DFT results

HfS<sub>2</sub> (P6<sub>3</sub>/mmc), atomically thin sheet, 2 layers / rVV10 / ionization potential 6.7 eV
vacancy-ordered double perovskite HfCs<sub>2</sub>Cl<sub>6</sub>, (110) surface, 10.9 Å film / GGA-PBE / ionization potential 7.1 eV
GaInS<sub>3</sub> (R3c), (11-20) surface, 6.4 Å film / r²SCAN+D3(BJ)-ATM / ionization potential 6.5 eV
Be2CdZnTe3Se (Cm), (010) surface, 8.2 Å film / HSE06@PBE / ionization potential 6.0 eV
Al<sub>2</sub>InN<sub>3</sub> (P3m1), (11-20) surface, 4.9 Å film / HSE06@PBE / ionization potential 5.9 eV
Mg<sub>2</sub>SSe (R3m), (11-20) surface, 6.2 Å film / GGA-PBE / ionization potential 5.9 eV
InGaSSe (R3m), sheet, 2 layers / PBE+D3(BJ) (remark: doubtful) / ionization potential 5.3 eV
KScBr4 (Cmmm), (010) surface, 15.9 Å film / GGA-PBEsol / ionization potential 6.2 eV
Sn<sub>4</sub>GeS<sub>3</sub>Te<sub>2</sub> (R3m), (010) surface, 8.3 Å film / GGA-PBE / ionization potential 4.6 eV
Sn<sub>2</sub>SiGe<sub>3</sub> (Cm), (010) surface, 6.3 Å film, hydrogen-capped / GGA-PBE / ionization potential 4.4 eV
GeBiSbTe4 (#160), sheet, 1L / HSE (remark: doubtful) / ionization potential 5.3 eV
Pb<sub>2</sub>K<sub>2</sub>Si<sub>2</sub>O<sub>7</sub> (P-3), (10-10) surface, 9.9 Å film / HSE06+D3(BJ) / ionization potential 5.3 eV
tetragonal SnO, atomically thin sheet, 1 layer / PBE+rVV10L / ionization potential 5.4 eV; vs measured: SnO (P4/nmm): ionisation energy = 4.65 eV (film, p-type, measured in air, photoelectron spectroscopy in air)
WSSe (P-3m1), atomically thin sheet, 3 layers / r²SCAN (remark: doubtful) / ionization potential 4.6 eV
Al<sub>3</sub>As<sub>2</sub>Sb (Imm2), (100) surface, 10.3 Å film / HSE / ionization potential 5.6 eV
HfTiO4 (C2/m), (001) surface, 19.6 Å film / r²SCAN / ionization potential 7.0 eV
CdSe, (110) thin film, about 8 Å thick, with S for the outermost Se / LDA / ionization potential 5.5 eV
SnBiSbTe4 (R3m), sheet, 2 layers / r²SCAN+rVV10 (remark: doubtful) / ionization potential 5.0 eV
SnCs<sub>2</sub>I<sub>6</sub> (Fm-3m), (111) surface, 13.3 Å film / PBE+D3 / ionization potential 5.6 eV; vs measured: SnCs2I6 (Fm-3m): ionisation energy = 5.94 eV (powder, 300 K, UPS)
chalcopyrite AlAgSe<sub>2</sub>, (110) surface, 10.4 Å film / HSE06@PBE / ionization potential 6.5 eV
MoO3, sheet / HSEsol / ionization potential 9.7 eV
ZnLiSb (P6<sub>3</sub>mc), (11-20) surface, 8.7 Å film / LDA / ionization potential 4.2 eV
GeSi<sub>3</sub> (Pmn2<sub>1</sub>), (110) surface, 10.4 Å film, hydrogen-capped / GGA-PBEsol / ionization potential 4.9 eV
TaPO<sub>5</sub>, (100) thin film, about 10 Å thick (on the ordered crystal's own axes), with S for the outermost O / GGA-PBEsol / ionization potential 6.2 eV
GaBP<sub>2</sub> (P3m1), (11-20) surface, 5.2 Å film / LDA / ionization potential 5.4 eV
kawazulite (Bi<sub>2</sub>Te<sub>2</sub>Se), atomically thin sheet, 1 layer / HSEsol / ionization potential 5.9 eV
Zn<sub>2</sub>SeTe (P3m1), (11-20) surface, 4.1 Å film / GGA-PBEsol / ionization potential 5.8 eV
BiSbSeTe2 (R3m), sheet, 1 layer / r²SCAN+rVV10 (remark: doubtful) / ionization potential 5.1 eV
YBiO<sub>2</sub>Te (I4mm), (100) surface, 7.8 Å film / GGA-PBEsol / ionization potential 4.0 eV
α-GeSe, atomically thin sheet, 2 layers / rev-vdW-DF2 / ionization potential 4.7 eV; vs measured: GeSe (orthorhombic layered, Pnma): ionisation energy = 5.48 eV (XPS)
α-cristobalite SiO<sub>2</sub>, (001) surface, 8.9 Å film / GGA-PBE / ionization potential 8.1 eV; vs measured: SiO2 (amorphous): ionisation energy = 9.4 eV
Bi<sub>2</sub>O<sub>2</sub>Se (I4/mmm), (101) surface, 7.4 Å film / HSE06@PBE / ionization potential 5.3 eV; vs measured: Bi2O2Se (I4/mmm): ionisation energy = 5.1 eV (n-type, valence band level)